First-principles data

According to r²SCAN, orthorhombic barium disilicide (+3.6% isotropic strain within the (100) plane) has a volume of 30.8 A^3/atom. In the lab, unstrained BaSi2 (Pnma) shows a volume of 29.03 Å³/atom (diffraction).

According to TM, Nb2Co3Al (space group P4/mmm) has a volume of 12.9 A^3/atom.

According to r²SCAN, Heusler MgNi2Sb has a volume of 14.3 A^3/atom. Measurements on it find a volume of 13.84 Å³/atom (diffraction).

According to GGA-PBEsol, Cu6MoO8 (space group Pm-3) (-2.4% uniaxial strain along [110]) has a volume of 10.7 A^3/atom.